With PBE+D3(BJ), we obtain for WVS4 (P-6m2) (+1% uniaxial strain along [1-100], other dimensions held) a DOS near EF (about ±0.2 eV) of 0.301 states/eV per atom, a spin polarization ratio near the Fermi energy of -40.49 %, a largest local spin magnetic moment μ_spin of 0.709 μ_B, an elastic strain energy of 1.032 meV atom⁻¹ and a uniaxial stress (+ tensile, − compressive) of 2.138 GPa.
With DFT-PBE, we obtain for Mg2C2O3Te3 (#5) an electron effective mass m* of 0.40 mₑ.
With optB88-vdW, we obtain for Bi4Ti3O12 (#12) (under an applied pressure of 8 GPa) an electron effective mass m* of 0.60 mₑ.
With PET-OMAD-S+D3(BJ) (machine-learned potential), we obtain for AgInPCl (#156) a ΔEf of -0.3 eV atom⁻¹.
With revPBE, we obtain for TaFe2 (#227) (same cell size and shape as ZrFe2) a DOS near EF (about ±0.2 eV) of 1.362 states/eV per atom, a spin polarization ratio near the Fermi energy of -7.22 % and a largest local spin magnetic moment μ_spin of 1.996 μ_B.
With r²SCAN+rVV10, we obtain for CoNiSi4 (#166) ((0001) in-plane biaxial strain of -0.8%) a DOS near EF (about ±0.4 eV) of 0.171 states/eV per atom.
Calculations on GeSnO4 (P-4m2) with PET-OMAD-S (machine-learned potential) yield a V/N of 11 Å³ per atom.
With DFT (LDA), we obtain for In2Te5 (#87) (+0.75% uniaxial strain parallel to [001]) an elastic strain energy of 0.313 meV atom⁻¹ and a uniaxial stress (+ tensile, − compressive) of 0.407 GPa.
Calculations on MgZn3O4 (#38) with DFT-PBEsol yield a mh* (harmonic average over directions) of 0.609 mₑ.
Calculations on TaNbS5 (#38) with DFT-PBEsol yield a DOS near EF (about ±0.2 eV) of 0.558 states/eV per atom.
Calculations on Sr2Mg3As2O2 (#139) with MACE-MPA-0 (machine-learned potential) yield a ΔEf of -1.7 eV atom⁻¹.
Calculations on TiSn2S6 (#164) (under biaxial strain of +2.4% in the (0001) plane, other dimensions fixed) with DFT (LDA) (remark: doubtful) yield an electron effective mass m* of 0.39 mₑ.
With PET-OMat-S (machine-learned potential), we obtain for RbCsCuBr4 (#119) a V/N of 41 Å³ per atom.
With DFT-PBEsol, we obtain for inverse perovskite Ba3PbO (Pm-3m) a mass density of 6.508 g/cm3, a mean nearest-neighbour (NN) spacing of 2.952 angstrom, a unit-cell edge length a of 5.452 angstrom and an avg. NN distance at the Ba site (2 neighbors) of 2.726 angstrom. When it is measured, a = 5.489 Å (single crystal, 295 K, single-crystal X-ray diffraction).
Calculations on SnGe (P63/mmc) with WC (remark: doubtful: it includes the strain energy of another functional's geometry) yield a relative energy vs. the wurtzite polymorph of 94.90 meV atom⁻¹.
With DFT-HSE06, we obtain for tetragonal PbTiO3 a theoretical Eg^dir of 3.552 eV.
With optB88-vdW, we obtain for GeBi2Te4 (R-3m) a theoretical Eg^dir of 0.587 eV. In the lab, it shows a band gap of 0.18 eV.
With PBE+D3(BJ), we obtain for NbSSe (#164) (P-3m1 site ordering, fraction of unlike pairs = 15%) a V/N of 20 Å³ per atom.
With MACE-MPA-0 (machine-learned potential), we obtain for SiNbN2 (P3m1) an elastic constant C44 of 88.92 GPa, a Hill-averaged Poisson ratio of 0.308, a speed of sound (longitudinal, polycrystalline) of 8.194 km s⁻¹, a polycrystalline transverse sound velocity of 4.313 km s⁻¹ and a Debye temperature from elastic constants of 639.4 K.
Calculations on Zr2Ni (#140) (under an applied pressure of 6 GPa) with DFT-PBEsol yield a unit-cell edge length a of 6.342 angstrom, a lattice parameter c of 5.057 angstrom, a mass density of 7.874 g/cm3, a mean nearest-neighbour (NN) spacing of 2.637 angstrom, a shortest center-to-vertex distance in the Zr coordination polyhedron of 2.692 angstrom and a distance from Zr to its farthest first-shell neighbor of 3.361 angstrom. In experiments on Zr2Ni (I4/mcm) at ambient pressure, the density is 7.234 g/cm³ (single crystal, 293 K). In experiments on Zr2Ni (I4/mcm) at ambient pressure, a = 6.49, c = 5.252 Å.
With DFT-PBE, we obtain for Co2PtSi6 (#164) a DOS near EF (about ±0.2 eV) of 0.255 states/eV per atom.
Calculations on InAl3As4 (P-43m) (+1.5% uniaxial strain along [001]) with RPBE yield a mh* (harmonic average over directions) of 0.190 mₑ.
Calculations on GaAlPSb (#160) with DFT-PBE (remark: doubtful: the gap is so narrow that the bands may be inverted) yield a mh* (harmonic average over directions) of 0.133 mₑ.
With DFT-PBE, we obtain for In2O3 (C2/m) (remark: doubtful: it includes the strain energy of another functional's geometry) an E − E(Ia-3) of 107.6 meV atom⁻¹.